DFT results

With EAM (force field), we obtain for WMo (space group Cmmm) (under 6 GPa) a cell volume per atom of 15.5 Å3/atom.
Calculations on CuF (space group Fm3̄m) with DFT (PBEsol) (remark: doubtful: the cell is unstable against strain in DFT) yield an elastic stiffness c11 of 76.50 GPa, an elastic stiffness c12 of 113.9 GPa and an elastic stiffness c44 of -13.18 GPa.
Calculations on Mg₃Zn₂CdO₆ (space group P31m) with DFT (PBEsol) (remark: doubtful) yield a low-frequency dielectric constant of 8.0.
Calculations on ScAlO3 (space group R32) (+0.75% biaxial strain in the (10-10) plane) with DFT-LDA yield a ΔE vs. the undeformed cell of 1.311 meV atom⁻¹ and an average in-plane normal stress (+ tensile, − compressive) of 2.839 GPa.
With DFT (PBE), we obtain for Pt₂Si (space group I4/mmm) (+0.8% biaxial strain parallel to (110)) a cell volume per atom of 16.0 Å3/atom. In experiments on unstrained Pt2Si (I4/mmm), the volume is 15.49 Å³/atom (diffraction).
Calculations on HfNbAl₃C₄ (space group P6̄m2) with DFT (PBEsol) yield an average DOS within approximately ±0.4 eV of the Fermi level of 0.143 states/eV per atom.
With SevenNet-l3i5 (machine-learned potential), we obtain for Li8GeO6 (space group R-3) an elastic stiffness c44 of 71.51 GPa, a Poisson's ratio (Voigt–Reuss–Hill average) of 0.249, a longitudinal sound speed in the polycrystalline material of 7.590 km s⁻¹, a polycrystalline shear wave velocity of 4.389 km s⁻¹ and an elastic Debye temperature θD of 714.1 K.
Calculations on Co₃NiSn₄ (space group R3) with PET-OMat-S (machine-learned potential) yield a bulk elastic modulus of 116 GPa.
Calculations on ZnSnO₃ (space group R32) (R32 starting configuration) with rigid-ion Morse (force field) yield a Voigt–Reuss–Hill shear modulus of 75.58 GPa, a Hill Young's modulus EH of 195.9 GPa, an elastic stiffness c11 of 268.7 GPa, an elastic stiffness c12 of 112.8 GPa, an elastic stiffness c13 of 97.59 GPa and an elastic stiffness c33 of 285.7 GPa.
With PBE+U, we obtain for K₃NiFeO₄ (space group Cmcm) a maximum local spin moment of 2.990 μB.
With GFN1-xTB (tight binding), we obtain for InGaN₂ (space group P3m1) a cell volume per atom of 15.0 Å3/atom.
Calculations on GeSi2 (space group I-4m2) (+0.5% biaxial strain in the (001) plane) with SCAN yield a ΔE vs. the undeformed cell of 0.529 meV atom⁻¹ and an average in-plane normal stress (+ tensile, − compressive) of 0.860 GPa.
With DFT (PBEsol), we obtain for SiGe (space group P6₃mc) (cell parameters taken from SiSn) a bulk elastic modulus of 21 GPa.
With EAM (force field), we obtain for ZrAl (space group P4/mmm) (+1.6% uniaxial deformation along [001], cell otherwise fixed) a ΔE vs. the undeformed cell of 1.396 meV atom⁻¹ and a stress along the uniaxial loading direction (positive for tension) of 1.329 GPa.
With DFT (PBEsol), we obtain for rhombohedral NiF₃ (space group R3̄c) a cell volume per atom of 10.6 Å3/atom.
With r2SCAN meta-GGA, we obtain for Ca₂SO (space group P4/mmm) an electron effective mass m* of 0.42 m_e.
Calculations on W₃MoC₄ (space group Amm2) (+2.25% strain applied along the [100] axis) with MACE-MPA-0 (machine-learned potential) yield a ΔE vs. the undeformed cell of 9.304 meV atom⁻¹ and a stress along the uniaxial loading direction (positive for tension) of 12.74 GPa.
With PBE0, we obtain for rock-salt ScN a computed bandgap energy of 1.57 eV. Measurements on it find a band gap of 0.9 eV.
Calculations on C40 CrSi₂ (+2.4% strain applied along the [0001] axis) with DFT (PBEsol) yield a computed bandgap energy of 0.37 eV. Experiment gives unstrained CrSi2 (hexagonal C40, P6222) a band gap of 0.4 eV (quoted from earlier experiments).
With WC, we obtain for BaPtBi (space group P6̄m2) (under 2 GPa) an average DOS within approximately ±0.2 eV of the Fermi level of 0.645 states/eV per atom and an average vF of 4.228 10⁵ m/s.
With DFT (PBEsol), we obtain for NbCo (space group Pm3̄m) an average DOS within approximately ±0.2 eV of the Fermi level of 0.973 states/eV per atom, an average vF of 3.098 10⁵ m/s, a spin polarization near the Fermi level of 5.53 %, a Voigt–Reuss–Hill shear modulus of 51.54 GPa, a Hill Young's modulus EH of 142.7 GPa and an elastic stiffness c11 of 254.0 GPa.
Calculations on SnSi₄C₅ (space group Imm2) with MACE-MPA-0 (machine-learned potential) yield a lowest optical phonon frequency at Γ (imaginary shown as negative) of 141.7 cm⁻¹.
Calculations on a 2D slab of SnGeS₂Se₂ (uniaxial strain of -2% parallel to the shortest primitive vector) with r2SCAN meta-GGA yield a computed bandgap energy of 0.49 eV.
With DFT (PBEsol), we obtain for CoCdB₂ (space group Amm2) a ρ of 7.488 g cm⁻³, an average nearest-neighbor distance of 2.014 Å, a length of lattice vector a of 2.943 Å, a b of 2.731 Å, a lattice parameter c of 10.65 Å and an average distance from the Cd site to the atoms in its nearest-neighbour shell of 2.658 Å.
With DFT (PBEsol), we obtain for Hf₃TiS₈ (space group I4̄2m) a cell volume per atom of 19.6 Å3/atom.
Calculations on In₂SbAsSeTe₅ (space group Pm) (-2% biaxial strain parallel to (001)) with PBE+D3(BJ) yield a cell volume per atom of 28.2 Å3/atom.
Calculations on PdPtTe2 (space group Pmmm) (-1.5% uniaxial strain along [001]) with DFT (PBEsol) yield a mean lateral strain ε_lat of 0.931 %.
Calculations on TiW (space group Pm-3m) (+2.4% uniaxial strain along [111]) with r2SCAN meta-GGA yield a cell volume per atom of 16.0 Å3/atom.
Calculations on CdSiN₂ (space group Cm) with DFT (PBEsol) yield a computed bandgap energy of 0.00 eV.
Calculations on Mg2ZnO3 (space group P3m1) (-1.6% biaxial strain in the (0001) plane) with DFT (PBEsol) yield an electron effective mass m* of 0.29 m_e.
Calculations on RuNiCu3 (space group I4mm) with r2SCAN meta-GGA yield a cell volume per atom of 11.8 Å3/atom.
With PBEsol0, we obtain for HfZr₃O₈ (space group P4̄m2) (+1.6% biaxial strain parallel to (001)) a computed smallest direct gap of 6.284 eV.